Cd₆MgTe₇ (R3m, no. 160) by SOGGA11 → cell volume per atom 38 Å³ per atom
Hf₂Ti₂Se₅S₃ (P1, no. 1) by r2SCAN+rVV10 → cell volume per atom 23 Å³ per atom
WCu (P1̄, no. 2) by PET-OMat-S (machine-learned potential) → cell volume per atom 14 Å³ per atom
half-Heusler HfIrBi (F4̄3m, no. 216) by PET-OMAD-S (machine-learned potential) → cell volume per atom 22 Å³ per atom
WGeSi (I4mm, no. 107) by BEEF-vdW → cell volume per atom 15 Å³ per atom
AlIn₃S₂Se₄ (P1, no. 1) by r²SCAN → cell volume per atom 28 Å³ per atom
TeOSe (P2₁/m, no. 11) by r2SCAN+D3(BJ) → cell volume per atom 21 Å³ per atom
LuZrGe (P4/nmm, no. 129) by r2SCAN+D3(BJ)-ATM → cell volume per atom 22 Å³ per atom
Ca₃SeO₆ (R3̄, no. 148) by MACE-MPA-0+D3(BJ) (machine-learned potential) → cell volume per atom 12 Å³ per atom
LaTaO4 (Cmc21), -3.6% biaxial strain in the (010) plane by PET-MAD-S 1.6 (machine-learned potential) → cell volume per atom 13 Å³ per atom [expt.: unstrained LaTaO4 (Cmc21): volume = 13.72 Å³/atom (diffraction)]
Ba₂Al₃InSe₄Te₄ (Pm, no. 6) by r2SCAN+D3(BJ)-ATM → cell volume per atom 33 Å³ per atom
ZrPdSi₂ (R3̄m, no. 166) by PBEsol → cell volume per atom 16 Å³ per atom
CuAgHgGeS₃Te (P1, no. 1) by PET-OMat-S (machine-learned potential) → cell volume per atom 24 Å³ per atom
WC-type ruthenium monoboride by optB88-vdW → cell volume per atom 10 Å³ per atom
LaLuP₂ (P4/mmm, no. 123) by mBEEF → cell volume per atom 25 Å³ per atom
Cu3Sn4 (C2/m) by HSE06 → cell volume per atom 20 Å³ per atom
VMo2CrO6 (R3) by HSE06 → cell volume per atom 10 Å³ per atom
Rb₂CdZnP₂ (P6̄m2, no. 187) by PBEsol0 → cell volume per atom 27 Å³ per atom
CsYIn₂Br₆ (R3, no. 146) by PBEsol → cell volume per atom 39 Å³ per atom
GeSi₈C (R3m, no. 160) by HSE12s → cell volume per atom 18 Å³ per atom
CaZn2SSe2 (I-4m2) by PBEsol → cell volume per atom 25 Å³ per atom
Rh₃Mg₂In (P4/mmm, no. 123) by PET-OMat-S (machine-learned potential) → cell volume per atom 16 Å³ per atom
CdAu2Sn (Fm-3m) by r2SCAN+rVV10 → cell volume per atom 20 Å³ per atom
Pb₃CdSe₄ (C2/m, no. 12), ε_biax = -2.25% in the (010) plane by r²SCAN → cell volume per atom 27 Å³ per atom
Mg₃Ir₂RhSi₃ (P6̄2m, no. 189) by PBEsol → cell volume per atom 15 Å³ per atom
Hg4SSe2Te (P4/mmm) by BLYP → cell volume per atom 27 Å³ per atom
B₂PAs (P4̄m2, no. 115), under 8 GPa by PET-MAD-S 1.6 (machine-learned potential) → cell volume per atom 12 Å³ per atom
In3GaSe2S2 (R3m) by r2SCAN+D3(BJ) → cell volume per atom 27 Å³ per atom
C49 zirconium disilicide, ε_biax = -2% in the (001) plane by r²SCAN → cell volume per atom 16 Å³ per atom [expt.: unstrained ZrSi2 (Cmcm): volume = 16.71 Å³/atom (diffraction)]
Ni₃InAl₂ (P4/mmm, no. 123) by PET-OMat-S (machine-learned potential) → cell volume per atom 13 Å³ per atom
RbSrIrH₆ (F4̄3m, no. 216) by AM05+SOC → cell volume per atom 14 Å³ per atom
InGa₃P₃As (R3m, no. 160), ε_biax = -1.5% in the (0001) plane by HSE06 → cell volume per atom 22 Å³ per atom